Computed values

Experimentally, InAs (P63mc) has a highest zone-centre phonon of 217.2 cm⁻¹ (nanostructure, 78 K, Raman scattering). According to r²SCAN+rVV10, wurtzite indium(III) arsenide (P63mc, No. 186) (remark: without LO-TO splitting) has a highest zone-center phonon of 215 cm-1.

At the LDA level, ZrTaC2 (P4/mmm) shows a bulk modulus of 304 GPa.

According to GGA-PBEsol, monoclinic Pb4SnS2Te3 (C2/m, No. 12) (-1% biaxial strain in the (001) plane) has an energy relative to the unstrained cell of 1.948 meV/atom and a mean in-plane stress, positive in tension of -1.036 GPa.

At the GGA-PBE level, tetragonal Ge2SnTiO6 (P4mm, No. 99) (remark: doubtful: it includes the strain energy of another functional's geometry) shows a formation energy of -1.65 eV/atom.

At the GGA-PBE level, tetragonal KAl2TaO6 (P4mm, No. 99) shows a formation energy of -2.36 eV/atom.

At the GGA-PBE level, monoclinic IrNi3Si4 (Pm, No. 6) (+2% biaxial strain in the (100) plane, other dimensions held) shows a mean distance to the nearest neighbour of 2.348 Å, a shortest distance from Ir to its first shell of neighbours of 2.381 Å and a longest distance from Ir to its first shell of neighbours of 2.894 Å.

According to GGA-PBEsol, orthorhombic Hf3ZrN4 (Cmmm, No. 65) (+1.5% biaxial strain in the (001) plane, other dimensions held) has a mean distance to the nearest neighbour of 2.258 Å, a shortest distance from N to its first shell of neighbours of 2.237 Å and a longest distance from N to its first shell of neighbours of 2.321 Å.

According to r²SCAN+rVV10, orthorhombic AuAlTeSe (Pmm2, No. 25) (remark: doubtful: it includes the strain energy of another functional's geometry) has a formation energy of -0.27 eV/atom.

According to r²SCAN, monoclinic SnSi7 (Cm, No. 8) (on the lattice of GeSi7) has a calculated band gap of 0.31 eV.

At the GGA-PBE level, CsCl-type LuAu shows a formation energy of -0.87 eV/atom.

According to GGA-PBEsol, HfZrMo2C4 (C2/m) (-1.6% biaxial strain in the (001) plane) has a longest distance from Mo to its first shell of neighbours of 2.274 Å and a strain normal to the (001) plane of 1.259 %.

According to MACE-MPA-0+D3(BJ) (machine-learned potential), tetragonal SrCaHf2O6 (P4/mmm, No. 123) has a volume of 13.8 Å³/atom.

According to r²SCAN, NiAs-type PtSb (P63/mmc, No. 194) has a density of states within about 0.2 eV of the Fermi level of 0.413 states/eV per atom and a mean Fermi velocity of 8.317 10⁵ m/s.

According to MACE-MPA-0+D3(BJ) (machine-learned potential), tetragonal Ba2CaTi3O9 (P4/mmm, No. 123) (remark: without LO-TO splitting) has a highest zone-center phonon of 832 cm-1.

At the LDA level, orthorhombic KScHf2O6 (Amm2, No. 38) shows a calculated band gap of 3.38 eV.

At the LDA level, orthorhombic GeMoO5 (Pmn21, No. 31) (-1.5% uniaxial strain along [010]) shows a calculated band gap of 0.00 eV.

According to B3LYP, orthorhombic FeTeSe (Pmn21, No. 31) (+1.5% uniaxial strain along [010], other dimensions held) has a calculated smallest direct gap of 1.849 eV.

At the GGA-PBEsol level, hexagonal Li2MgPb (P63/mmc, No. 194) shows a formation energy of -0.23 eV/atom.

At the GGA-PBE level, orthorhombic InAsO4 (indium(III) arsenate) (Cmmm, No. 65) shows a lowest optical phonon at the zone centre (negative if imaginary) of 59.04 cm⁻¹.

At the rev-vdW-DF2 level, orthorhombic MgSn3O4 (Amm2, No. 38) shows a lattice constant a of 3.894 Å, a lattice constant b of 7.584 Å, a lattice constant c of 9.657 Å, a density of 5.175 g/cm³ and a mean distance to the nearest neighbour of 2.113 Å.

According to rev-vdW-DF2, hexagonal NbSeTe (P63mc, No. 186) has a volume of 24.5 Å³/atom.

According to GGA-PBEsol, tetragonal AlInGa2As4 (P-4m2, No. 115) (-1.5% uniaxial strain along [110]) has a mean transverse strain of 0.511 %.

At the r²SCAN level, NbMnB2 (Amm2) (spins ferromagnetic) shows a density of states within about 0.4 eV of the Fermi level of 0.304 states/eV per atom, a spin polarisation near the Fermi level of 4.35 % and a largest spin moment on one atom of 2.887 μB.

According to PET-OMAD-S (machine-learned potential), orthorhombic SbGaS2Te (Imm2, No. 44) has a volume of 29.5 Å³/atom.